Simulation summary

We ran GFN1-xTB (tight binding) on hcp Cu (+2% (0001) biaxial strain, out-of-plane dimension fixed) and found that its strain energy is 5.575 meV per atom and its mean biaxial stress (tension positive) is 2.883 GPa.
We ran GGA-PBE on Mg2ZrO4 (Imma) (ε_[010] = +2%, uniaxial) (remark: doubtful) and found that its hole conductivity effective mass (directional harmonic mean) is 1.287 m0.
We ran SevenNet-0 (machine-learned potential) on FeCoPtRh (Pmmm) and found that its polycrystalline shear modulus in the Voigt-Reuss-Hill approximation is 72.45 GPa, its polycrystalline Young's modulus (Hill) is 189.7 GPa, its VRH Poisson's ratio is 0.309, its polycrystalline longitudinal sound velocity is 4.489 km/s, its polycrystalline transverse sound velocity is 2.361 km/s and its Debye characteristic temperature from elastic data is 332.7 K.
We ran GGA-PBEsol on cubic Ag2O (Pn-3m) (+1.6% biaxial strain in the (001) plane) and found that its cell volume per atom is 17.3 Å^3/atom. In the lab, unstrained Ag2O (Pn-3m) shows a volume of 17.50 Å³/atom (diffraction).